Computed values

- VHfO₄ (space group P2₁): PBEsol lattice constant a 4.879 Å, lattice constant b 5.018 Å, lattice constant c 5.039 Å, density 8.007 g/cm³, mean distance to the nearest neighbour 1.973 Å, β of the conventional cell 99.44 °
- SnGe₅ (space group P3m1): PBE lattice constant a 4.186 Å, lattice constant c 10.26 Å
- Pt₃NiSi₄ (space group Pm): r2SCAN lattice constant a 5.471 Å, lattice constant b 3.546 Å, lattice constant c 5.906 Å, density 10.96 g/cm³, mean distance to the nearest neighbour 2.371 Å, mean distance from Ni to its 10 nearest neighbours 2.584 Å
- Ta2NbN3 (space group P3): PBEsol lattice constant a 5.185 Å, lattice constant c 5.784 Å
- chalcopyrite CGSe, Ga-site Ge, substitution level 1/8: PBE lattice constant a 5.704 Å, lattice constant c 11.34 Å, mean distance from the doped site to its 4 nearest neighbours 2.579 Å, change in volume per atom 0.965 %
- Pd₄Y₃ (space group R-3), Pd-site Au (site 2 of 3), Au doping level: 6.25%: r2SCAN lattice constant a 13.25 Å, lattice constant c 5.731 Å, mean distance from the doped site to its 8 nearest neighbours 2.981 Å, change in volume per atom 0.565 %
- Sn4SSe7, sheet: PBE lattice constant a 3.852 Å, lattice constant b 13.32 Å, height between the outermost atoms 3.275 Å
- TaSc₃O₇ (space group C222₁): r2SCAN lattice constant a 7.240 Å, lattice constant b 10.04 Å, lattice constant c 7.098 Å, density 5.508 g/cm³, mean distance to the nearest neighbour 2.022 Å, mean distance from Ta to its 6 nearest neighbours 1.960 Å
- Cu2InGaSe4 (space group I-4), Hg substituting for Ga, 1 in 4: PBEsol lattice constant a 5.660 Å, lattice constant c 11.47 Å, mean distance from the doped site to its 4 nearest neighbours 2.624 Å, change in volume per atom 1.196 %
- beta-ZrSi (space group Cmcm): PBEsol lattice constant a 3.731 Å, lattice constant b 9.886 Å, lattice constant c 3.745 Å, density 5.737 g/cm³, mean distance to the nearest neighbour 2.578 Å, shortest distance between two atoms 2.432 Å [expt.: a = 3.752, b = 9.9, c = 3.749 Å (powder, Debye-Scherrer X-ray diffraction, on the paper's own axes); ZrSi (orthorhombic): density = 5.66 g/cm³]
- alpha-germanium(II) telluride: PBE lattice constant a 4.219 Å, lattice constant c 10.85 Å, density 5.967 g/cm³, mean distance to the nearest neighbour 2.849 Å, shortest distance between two atoms 2.849 Å [expt.: a = 4.156, c = 10.663 Å (rhombohedral), density = 6.2 g/cm³ (rhombohedral, low-temperature, experimental density)]
- HfZrGe2O8 (space group I-4), In substituting for Ge (site 1 of 2), 1 in 4: PBE lattice constant a 4.996 Å, lattice constant c 10.65 Å, mean distance from the doped site to its 4 nearest neighbours 2.056 Å, change in volume per atom 4.003 %